Compound  Symmetry  System  measured  Functional  Average volume per atom [Å³/atom]
SiSn  Iba2  -  -  PET-OMAD-S (machine-learned potential)  24
delta2-molybdenum mononitride  -  +3% uniaxial strain along [11-20]  unstrained MoN (P63mc): volume = 10.01 Å³/atom (diffraction)  MACE-MPA-0 (machine-learned potential)  10
HgCu4S3Se2  Cm  -  -  DFT (LDA)  19
NaNbO3  R3m  -1.5% biaxial strain in the (0001) plane  unstrained NaNbO3 (Pbcm): volume = 11.89 Å³/atom (diffraction)  PW91  13
Ta2Nb2VMoN6  P-6, No. 174  -  -  DFT-r2SCAN  11
LiCuHf4S8  F-43m, No. 216  -  -  DFT-PBEsol  19
AgCu3Ni2Sn2  Pm, No. 6  +1% biaxial strain in the (001) plane  -  SevenNet-l3i5 (machine-learned potential)  15
Mn6Co2CN  P4/mmm, No. 123  -  -  DFT-PBE  11
B82 Ni2In  -  at 2 GPa  Ni2In (P63/mmc) at ambient pressure: volume = 12.97 Å³/atom (diffraction)  DFT-PBEsol  13
SnGe2Si2  Cm, No. 8  -2% biaxial strain in the (100) plane  -  DFT-PBEsol  23
Mg2Zn3O5  Imm2, No. 44  -3% uniaxial strain along [100]  -  MACE-MPA-0 (machine-learned potential)  12
Si2GeO6  C2, No. 5  +0.8% biaxial strain in the (001) plane  -  DFT-PBEsol  13
Hg2SSe  P3m1, No. 156  -  -  DFT-PBE  29
AgCo4InS8  F-43m, No. 216  at 4 GPa  -  PW91  16
antimony (Sb)  P63/mmc, No. 194  -  volume = 25.11 Å³/atom (diffraction)  DFT-PBEsol  26
AuZnP3  C2/m  +3% uniaxial strain along [100]  -  DFT-PBEsol  18
zinc indium sulfide (ZnIn2S4)  C2, No. 5  -  ZnIn2S4 (R3m): volume = 22.90 Å³/atom (diffraction)  PET-OMat-S (machine-learned potential)  25
gray arsenic  -  -  volume = 21.33 Å³/atom (78 K, diffraction)  DFT (LDA)  20
La2Lu2N3F3  Pm, No. 6  -1% biaxial strain in the (001) plane  -  DFT-r2SCAN  16
sodium hydrogen selenate (NaHSeO4)  P21/c, No. 14  -1.2% uniaxial strain along [001]  unstrained NaHSeO4 (P21/c): volume = 13.01 Å³/atom (diffraction)  SevenNet-0+D3(BJ) (machine-learned potential)  13
mercury telluride (HgTe)  I-4m2, No. 119  -  HgTe (F-43m): volume = 33.50 Å³/atom (diffraction)  DFT (LDA)  33
InGaAs2  P3m1, No. 156  -  -  DFT (LDA)  25
cubic perovskite strontium molybdate(IV)  -  -  -  PW91  13
Ag2Cu3InSn2  Pm, No. 6  at 4.5 GPa  -  DFT-PBE  18
YSc4GaN6  Cmmm, No. 65  -1.6% biaxial strain in the (010) plane  -  PET-MAD-S 1.6 (machine-learned potential)  11
Ti2WGe6  C222  -  -  MACE-MPA-0 (machine-learned potential)  16
CdHgSTe  R3m, No. 160  -  -  DFT-PBEsol  30
AgCu2Ti  F-43m, No. 216  -  -  DFT-PBEsol  14
LiCH3Se3  Pna21, No. 33  -  -  r2SCAN+D4  21
AgAuS  Cmcm, No. 63  +0.75% biaxial strain in the (001) plane  -  PET-OMat-S+D3(BJ) (machine-learned potential)  20
ThTc2Si2  I4/mmm, No. 139  -  -  DFT-r2SCAN  18
ErNbMo4  F-43m, No. 216  -  -  PET-OMat-S (machine-learned potential)  18